Calculated properties

| formula | space group | case | experiment | theory | remark | result |
|---|---|---|---|---|---|---|
| CdGeN$_2$ | R3m | - | - | PET-MAD-S 1.6 (machine-learned potential) | - | elastic constant C44 44.59 GPa; Poisson's ratio (Hill average) 0.322; longitudinal speed of sound in a polycrystal 5.487 km/s; transverse speed of sound in a polycrystal 2.813 km/s; elastic Debye temperature 393.2 K |
| Pb$_3$SiGe$_4$ | P3m1 | +1.5% axial strain along [1$\bar{1}$00] at fixed cross-section | - | PBE+rVV10L | - | density of states within about 0.2 eV of the Fermi level 0.153 states/eV per atom |
| Mo$_4$SeS$_7$ | Cm | (001)-plane biaxial strain: +2.25%, cell clamped out of plane | - | MACE-MPA-0+D3(BJ) (machine-learned potential) | - | energy relative to the unstrained cell 10.94 meV/atom; mean in-plane stress, positive in tension 4.034 GPa |
| SnSiS$_2$Se$_2$ | P2/m | lattice parameters set to SnGeS$_2$Se$_2$ values | - | PBE+D3(BJ) | - | mean distance to the nearest neighbour 2.448 Å; mean distance from the Si site to its 6 nearest neighbours 2.467 Å |
| TiZrO4 | R-3m | - | TiZrO4 (alloy, Pbcn): band gap 3.65 eV (diffuse reflectance at room temperature) | GW (G0W0 from PBE) | - | calculated band gap 2.89 eV |
| SnSiGe8C2 | Cm | +0.8% biaxial strain in the (010) plane | - | GFN1-xTB (tight binding) | - | volume 20.3 Å³/atom |
| Cs$_3$Cl$_2$I | P$\bar{6}$m2 | - | - | MACE-MPA-0 (machine-learned potential) | - | shear modulus (Hill average) 4.96 GPa; Young's modulus (Hill average) 13.12 GPa; elastic constant C11 17.82 GPa; elastic constant C12 9.06 GPa; elastic constant C13 8.03 GPa; elastic constant C33 26.75 GPa |
| PbAs2S2Te2 | R-3m | - | - | DFT (LDA) | - | elastic constant C33 60.14 GPa; elastic constant C44 34.54 GPa; Poisson's ratio (Hill average) 0.250; longitudinal speed of sound in a polycrystal 3.771 km/s; transverse speed of sound in a polycrystal 2.176 km/s; elastic Debye temperature 246.5 K |
| NiPdGe2 | Pmn21 | -4.5% biaxial strain in the (001) plane | - | DFT (LDA) | - | density of states within about 0.2 eV of the Fermi level 0.405 states/eV per atom; energy relative to the unstrained cell 41.86 meV/atom; mean in-plane stress, positive in tension -9.993 GPa |
| YFe3 | R-3m | +2% biaxial strain in the (0001) plane, other dimensions held | unstrained YFe3 (R-3m): saturation moment per atom 1.25 μB | DFT-PBEsol | - | magnetic moment 1.29 μB/atom |
| Cd$_3$S$_2$Te | I$\bar{4}$m2 | - | - | Stillinger-Weber (force field) | - | bulk modulus 53 GPa |
| TaC | P$\bar{6}$m2 | lattice parameters set to TaN values | - | DFT-PBEsol | - | mean distance to the nearest neighbour 2.218 Å; mean distance from the C site to its 6 nearest neighbours 2.218 Å |
| FeMnCdPb | P4mm | at 1.5 GPa | - | DFT (LDA) | - | calculated band gap 0.00 eV |
| Bi$_3$Ca$_6$Br$_2$Cl | P31m | - | - | DFT-r2SCAN | - | calculated smallest direct gap 1.489 eV |
| γ-Ge$_3$N$_4$ | Fd$\bar{3}$m | - | - | DFT-PBE | doubtful | energy relative to the P63/m structure 72.90 meV/atom |
| InGa$_2$P$_2$As | P3m1 | at 6 GPa | - | TASK | - | calculated band gap 1.44 eV |
| SnP | I4mm | - | - | DFT-PBE | - | formation energy -0.03 eV/atom |
| PtSnTiSe$_6$ | Cm | - | - | DFT (LDA) | doubtful: the gap is so narrow that the bands may be crossed or inverted | calculated band gap 0.07 eV |
| ScAu2FeO4 | C2/m | +1% biaxial strain in the (001) plane, other dimensions held | - | SevenNet-0 (machine-learned potential) | - | energy relative to the unstrained cell 2.067 meV/atom; mean in-plane stress, positive in tension 2.357 GPa |
| LiMnF3 | P6322 | - | - | DFT-r2SCAN | not the ground state | largest spin moment on one atom 4.329 μB |
| Zn$_2$Mg$_2$SSe$_3$ | P3m1 | (0001) biaxial strain, ε = +1% | - | DFT-PBEsol | - | calculated band gap 1.77 eV |
| Ga$_2$In$_3$P$_5$ | R3m | (0001)-plane biaxial strain: -4.5%, cell clamped out of plane | - | DFT-PBEsol | - | hole mass (harmonic mean over directions) 0.206 m_e; energy relative to the unstrained cell 56.48 meV/atom; mean in-plane stress, positive in tension -9.412 GPa |
| Nb$_2$TiHfSi$_4$ | Pm | - | - | DFT-r2SCAN | - | density of states within about 0.2 eV of the Fermi level 0.453 states/eV per atom |
| Al$_{12}$Ta | Im$\bar{3}$ | - | - | DFT-PBE | - | calculated band gap 0.00 eV |
| AlInPAs | Pmm2 | (001) biaxial strain, ε = +3% | - | DFT-PBE | - | longest distance from As to its first shell of neighbours 2.651 Å; strain normal to the (001) plane -3.173 % |
| TiSi2 | Fm-3m | - | - | DFT-r2SCAN | - | magnetic moment 0.25 μB/atom |
| TaMoS4 | Cm | - | - | PW91 | - | density of states within about 0.2 eV of the Fermi level 0.453 states/eV per atom |
| Pt$_2$Ir$_2$Mo$_3$W | Pmm2 | +3.6% [010] uniaxial strain | - | DFT-PBEsol | - | volume 15.0 Å³/atom |
| MnAu2 | I4/mmm | - | - | DFT-PBEsol | without LO-TO splitting | highest zone-center phonon 191 cm-1 |
| cubic ZnS | - | - | highest zone-centre phonon 277.5 cm⁻¹ (16 K, Raman scattering) | DFT-PBEsol | without LO-TO splitting | highest zone-center phonon 280 cm-1 |
| SrBi2O6 | P-31m | -3% uniaxial strain along [0001] | unstrained SrBi2O6 (P-31m): a = 5.541, c = 5.34 Å (diffraction) | DFT-PBEsol | - | lattice constant a 5.613 Å; lattice constant c 5.185 Å; density 7.062 g/cm³; mean distance to the nearest neighbour 2.167 Å; shortest distance from O to its first shell of neighbours 2.123 Å; longest distance from O to its first shell of neighbours 2.123 Å |
| hexagonal TiB$_2$ | - | - | - | DFT (LDA) | - | density of states within about 0.2 eV of the Fermi level 0.129 states/eV per atom |